Na3V6N11 (space group P4bm), at 12 GPa; DFT-PBEsol; atomic volume 11.1 Å^3/atom
ordered In0.5Ga0.5N (space group R3m); DFT (LDA); atomic volume 13.2 Å^3/atom
Sb2PI (space group R-3m), at 4.5 GPa; DFT-PBE; atomic volume 25.3 Å^3/atom
Si2CGe (space group Pmm2); DFT-PBE; atomic volume 15.8 Å^3/atom
ordered Si0.5Ge0.5 (space group R3m), -2% biaxial strain parallel to (11-20); Tersoff (force field); atomic volume 20.7 Å^3/atom
MnFeNi6 (space group P4/mmm), -1.6% biaxial strain in the (001) plane; PET-OMat-S (machine-learned potential); atomic volume 11.0 Å^3/atom
lanthanum cobalt oxide (space group Imma), spin-paired calculation; DFT-PBEsol; atomic volume 10.8 Å^3/atom [observed: LaCoO3 (Pm-3m): volume 11.15 Å³/atom (diffraction)]
AlGa2Sb3 (space group P3m1); DFT-PBEsol; atomic volume 28.8 Å^3/atom
CdMn2ZnS4 (space group Pm); MACE-MPA-0 (machine-learned potential) (remark: not the ground state); atomic volume 22.6 Å^3/atom
MnZnTiO4 (space group Imma), uniaxial strain ∥ [001]: -0.75%; SevenNet-0 (machine-learned potential); atomic volume 11.6 Å^3/atom
fluorite-type PtSn2; DFT-PBEsol; atomic volume 22.4 Å^3/atom [observed: volume 22.25 Å³/atom (diffraction)]
Zr2O3S (space group Pmm2), -1% biaxial strain parallel to (001); DFT-PBE; atomic volume 16.8 Å^3/atom
Ge5Si3 (space group P3m1), -1.2% biaxial strain in the (0001) plane; DFT-PBEsol; atomic volume 21.4 Å^3/atom
GaAl2BAs4 (space group P3m1); SevenNet-0 (machine-learned potential); atomic volume 21.0 Å^3/atom
AlBN2 (space group P-3m1), under an applied pressure of 6 GPa; revPBE+D3(BJ); atomic volume 10.2 Å^3/atom
GeSc2TeS3 (space group Imm2); DFT (LDA); atomic volume 21.2 Å^3/atom
wurtzite lanthanum nitride (space group P6_3mc); MACE-MPA-0 (machine-learned potential) (remark: doubtful: it relaxed to a cell whose proportions differ from the given one's by over 8%); atomic volume 21.7 Å^3/atom [observed: LaN (Fm-3m): volume 18.62 Å³/atom (diffraction)]
ScTlS2 (space group P6_3/mmc), -1.2% biaxial strain parallel to (10-10); DFT-PBE; atomic volume 23.2 Å^3/atom
lead metasilicate (space group Pm-3m); DFT (LDA); atomic volume 10.0 Å^3/atom [observed: PbSiO3 (P2/c): volume 14.93 Å³/atom (diffraction)]
barium ferromolybdate (space group I4/mmm); SevenNet-0 (machine-learned potential); atomic volume 14.1 Å^3/atom [observed: Ba2FeMoO6 (Fm-3m): volume 13.13 Å³/atom (diffraction)]
ordered Sc0.5In0.5N (space group C2/m), -0.5% biaxial strain parallel to (001); DFT-PBEsol; atomic volume 11.8 Å^3/atom
2H-tantalum(IV) sulfide; DFT (LDA); atomic volume 18.4 Å^3/atom [observed: volume 19.18 Å³/atom (diffraction)]
NaAu4Sb2 (space group R-3m); PET-OMAD-S (machine-learned potential); atomic volume 21.7 Å^3/atom
zinc metasilicate (space group C2/m), uniaxial strain ∥ [010]: +2%; rigid-ion Morse (force field) (remark: doubtful: it relaxed to a cell whose proportions differ from the given one's by over 8%); atomic volume 10.8 Å^3/atom [observed: unstrained ZnSiO3 (C2/c): volume 11.05 Å³/atom (diffraction)]